Simulation summary

| Formula | Symmetry | Case | Method | Result | lab value |
|---|---|---|---|---|---|
| tetragonal MnCuAlSn | P4mm | (001) plane strained biaxially by +2.4% | DFT (PBEsol) | lattice constant a 3.169 Å; lattice constant c 5.996 Å; density 7.287 g/cm³; mean distance to the nearest neighbour 2.638 Å; shortest distance from Al to its first shell of neighbours 2.588 Å; longest distance from Al to its first shell of neighbours 2.612 Å | - |
| trigonal ordered W<sub>0.5</sub>Mo<sub>0.5</sub>Te<sub>2</sub> | P-3m1 | (0001) plane strained biaxially by +0.75% | rev-vdW-DF2 | lattice constant a 3.561 Å; lattice constant c 28.07 Å; density 8.512 g/cm³; mean distance to the nearest neighbour 2.739 Å; shortest distance from W to its first shell of neighbours 2.741 Å; longest distance from W to its first shell of neighbours 2.741 Å | - |
| rhombohedral Dy<sub>2</sub>Co<sub>17</sub>B<sub>3</sub> | R-3m | - | DFT (PBE) | lattice constant a 8.589 Å; lattice constant c 12.25 Å | - |
| trigonal MoReS<sub>2</sub>Te<sub>2</sub> | P3m1 | - | PBE+D3(BJ) | lattice constant a 3.282 Å; lattice constant c 25.97 Å; density 8.245 g/cm³; mean distance to the nearest neighbour 2.531 Å; shortest distance from Mo to its first shell of neighbours 2.430 Å; longest distance from Mo to its first shell of neighbours 2.689 Å | - |
| CuPt-ordered In<sub>0.5</sub>Al<sub>0.5</sub>P | R3m | under 0.5 GPa pressure | DFT (PBEsol) | lattice constant a 4.001 Å; lattice constant c 19.62 Å; density 3.732 g/cm³; mean distance to the nearest neighbour 2.403 Å; shortest distance from In to its first shell of neighbours 2.495 Å; longest distance from In to its first shell of neighbours 2.541 Å | - |
| rhombohedral PrTiO<sub>3</sub> | R-3c | - | DFT (PBE) | lattice constant a 5.583 Å; lattice constant c 13.56 Å; density 6.443 g/cm³; mean distance to the nearest neighbour 2.090 Å; shortest distance from Ti to its first shell of neighbours 1.993 Å; longest distance from Ti to its first shell of neighbours 1.993 Å | - |
| monoclinic Sn<sub>3</sub>Si<sub>4</sub>C<sub>5</sub>Ge<sub>2</sub> | Cm | under 1.5 GPa pressure | r2SCAN meta-GGA | lattice constant a 13.21 Å; lattice constant b 3.168 Å; lattice constant c 10.01 Å; density 5.343 g/cm³; mean distance to the nearest neighbour 2.032 Å; shortest distance from Si to its first shell of neighbours 1.817 Å | - |
| BiTeCl | P63mc | +0.8% biaxial strain in the (0001) plane | PBE+D3(BJ) | lattice constant a 4.276 Å; lattice constant c 12.35 Å; density 6.318 g/cm³; mean distance to the nearest neighbour 2.995 Å; shortest distance from Bi to its first shell of neighbours 2.980 Å; longest distance from Bi to its first shell of neighbours 3.025 Å | unstrained BiTeCl (P63mc): a = 4.241 Å |
| orthorhombic HfNb<sub>3</sub>O<sub>8</sub> | Immm | (001) plane strained biaxially by -2.4% | r2SCAN meta-GGA | lattice constant a 5.910 Å; lattice constant b 6.651 Å; lattice constant c 7.033 Å; density 7.030 g/cm³; mean distance to the nearest neighbour 1.990 Å; shortest distance from Nb to its first shell of neighbours 1.961 Å | - |
| hexagonal ZrMoN<sub>2</sub> | P-6m2 | (0001) plane strained biaxially by +1% | DFT (PBEsol) | lattice constant a 2.966 Å; lattice constant c 5.791 Å; density 8.099 g/cm³; mean distance to the nearest neighbour 2.200 Å; shortest distance from Mo to its first shell of neighbours 2.154 Å; longest distance from Mo to its first shell of neighbours 2.154 Å | - |
| rhombohedral ordered Mg<sub>0.25</sub>Cd<sub>0.75</sub>S | R3m | +2.4% [0001] uniaxial strain | DFT (PBEsol) | lattice constant a 4.066 Å; lattice constant c 40.99 Å; density 4.159 g/cm³; mean distance to the nearest neighbour 2.504 Å; shortest distance from Mg to its first shell of neighbours 2.464 Å; longest distance from Mg to its first shell of neighbours 2.475 Å | - |
| orthorhombic HfSnO<sub>4</sub> | Cmmm | (010) plane strained biaxially by -0.8% | DFT (PBEsol) | lattice constant a 6.720 Å; lattice constant b 6.842 Å; lattice constant c 3.169 Å; density 8.233 g/cm³; mean distance to the nearest neighbour 2.060 Å; shortest distance from Sn to its first shell of neighbours 2.052 Å | - |
| AgSnF6 | P-1 | - | DFT (PBEsol) | lattice constant a 5.215 Å; lattice constant b 5.299 Å; lattice constant c 5.678 Å; density 4.707 g/cm³; mean distance to the nearest neighbour 2.002 Å | a = 5.204, b = 5.253, c = 5.632 Å (powder, on the paper's own axes) |
| monoclinic TaW<sub>6</sub> | C2/m | (001) plane strained biaxially by -3.6% | r2SCAN meta-GGA | lattice constant a 9.716 Å; lattice constant b 3.068 Å; lattice constant c 7.343 Å; density 19.66 g/cm³; mean distance to the nearest neighbour 2.677 Å; shortest distance from W to its first shell of neighbours 2.667 Å | - |
| ScNbO4 | P-4m2 | at 9 GPa | DFT (PBEsol) | lattice constant a 3.444 Å; lattice constant c 5.045 Å; density 5.601 g/cm³; mean distance to the nearest neighbour 1.997 Å; shortest distance from O to its first shell of neighbours 1.964 Å; longest distance from O to its first shell of neighbours 2.030 Å | - |
| tetragonal Li<sub>2</sub>SrTa<sub>2</sub>O<sub>7</sub> | I4/mmm | - | DFT (PBEsol) | lattice constant a 3.948 Å; lattice constant c 18.17 Å; density 6.750 g/cm³; mean distance to the nearest neighbour 2.033 Å | a = 3.95, c = 18.2 Å (diffraction) |